Computed values

Mg2Be2ON2 in No. 166 was studied in AFQMC on the volume (with the RPA's size correction), where its volume by AFQMC equals 8.12 Å³ per atom, its correction by AFQMC to the volume equals 0.7 % and its bulk modulus by AFQMC equals 183 GPa.
Experimentally, BiOF (P4/nmm) has a volume of 14.66 Å³/atom (diffraction). zavaritskite (BiOF) in No. 129 was studied in AFQMC on the volume (with the RPA's size correction), where its volume by AFQMC equals 15.06 Å³ per atom, its correction by AFQMC to the volume equals -1.0 % and its bulk modulus by AFQMC equals 127 GPa.